Simulation summary

CdI2-type VTe2, free-standing 2D crystal, 4 layers by LDA -> workfunction 4.98 eV [measured: VTe2 (P-3m1): work function 4.7 eV (film, 1 layer, (001) face, 300 K, synchrotron photoemission)]
fluorite-type CoSi2 (space group Fm-3m), (111) surface, 12.4 Å film by rVV10 -> workfunction 5.10 eV [measured: CoSi2 (Fm-3m): work function 4.55 eV (polycrystal)]
Mg2Zn, slab model of the (001) surface, about 10 Å thick ({0001} on the underlying hexagonal axes), with In for the outermost Mg by PBE -> workfunction 3.96 eV
MoN, (11-20) film, about 7 Å thick, with Nb for the outermost Mo by LDA -> workfunction 4.30 eV
orthorhombic MoPtNi(100) (space group Imm2, #44), 6.7 Å film by LDA -> workfunction 4.75 eV
TiSn2Se6 (space group C2/m), sheet, 1 layer by PBE+D3(BJ) -> workfunction 5.63 eV
orthorhombic TaNb2CN2(001) (space group Immm, #71), 14.0 Å film by PBEsol -> workfunction 3.43 eV
tetragonal NbP(110) (space group I41md, #109), 7.0 Å film by WC -> workfunction 3.77 eV